Calculated properties

GFN1-xTB (tight binding) gives CGe₈Si₃ in P3m1, No. 156 a volume of 21.5 Å³/atom.
SCAN+rVV10 predicts that Hf₂VMo₂ in R-3m, No. 166 has a volume of 16.8 Å³/atom.
r²SCAN gives CoNi₃ in R-3m, No. 166 a volume of 10.5 Å³/atom.
Experimentally, CaAgP (P-62m) has a volume of 19.93 Å³/atom (diffraction). PET-OMAD-S (machine-learned potential) gives CaAgP in P63/mmc a volume of 20.1 Å³/atom.
HSE06 predicts that RhPtSi in F-43m, No. 216 has a volume of 14.6 Å³/atom.
vdW-DF-C09 gives Cu₃ScS₄ in Cmmm, No. 65 a volume of 15.4 Å³/atom.
HSE06+D3 predicts that Mg4Cl3FAt4 in I-42m has a volume of 27.8 Å³/atom.
In experiments on SrSnO3 (Pnma), the volume is 13.07 Å³/atom (diffraction). PET-OMat-S (machine-learned potential) predicts that SrSnO₃ in C2/m, No. 12 has a volume of 15.5 Å³/atom.